Computed values

According to revPBE, trigonal PbGe2SnTe5 [P3m1] (biaxially strained by +2% in the (0001) plane) has a computed band gap of 0.00 eV.
At the PBE+D3(BJ) level, a sheet of Mo4SSeTe6 shows a computed band gap of 0.00 eV.
According to HSE06, defect chalcopyrite CdAl2Te4 (biaxially strained by -3% in the (001) plane) has a computed band gap of 2.12 eV.
According to HSE06@PBE, GaAlO3 [R3c] (at 10 GPa) has a computed band gap of 6.16 eV. Experiment gives GaAlO3 (alloy, R-3c) a band gap of 6.45 eV (film, XPS energy-loss onset).
According to r2SCAN, tetragonal PbSnF2Br2 [P4mm] (at the lattice parameters of PbSnF2Cl2) has a computed band gap of 2.31 eV.
According to optB88-vdW, orthorhombic MnFe2Pd3Ni6 [Pmm2] (biaxially strained by +1.6% in the (001) plane) has a computed band gap of 0.00 eV.
According to LDA, trigonal ordered Cd0.5Hg0.5S0.5Te0.5 [P3m1] (biaxially strained by +0.8% in the (0001) plane) has a computed band gap of 0.00 eV.
According to HSE06@PBE, rhombohedral ordered Sn0.5Ge2.5N4 [R-3m] (under an applied pressure of 8 GPa) has a computed band gap of 3.12 eV.